Calculated properties

vacancy-ordered double perovskite Cs2PtCl6 [Fm-3m], -0.8% uniaxial strain along [110] | hybrid DFT (HSE06) | calculated minimum vertical band gap: 3.439 eV [lab value: unstrained Cs2PtCl6 (Fm-3m): optical gap = 2.16 eV (powder)]
C40H24S2 [P-1, #2], pressurized to 1 GPa | DFT (LDA) | calculated minimum vertical band gap: 0.675 eV [lab value: C40H24S2 (P-1): optical gap = 1.81 eV (film, UV-vis absorption onset)]
In2Ge2O7 [Fd-3m, #227] | HLE17 | calculated minimum vertical band gap: 2.189 eV [lab value: In2Ge2O7 (C2/m): band gap = 4.43 eV]
AlIn2Se3 [P1, #1], under uniaxial strain of +2.4% in the [010] direction | GW (G₀W₀@r2SCAN) | calculated minimum vertical band gap: 1.920 eV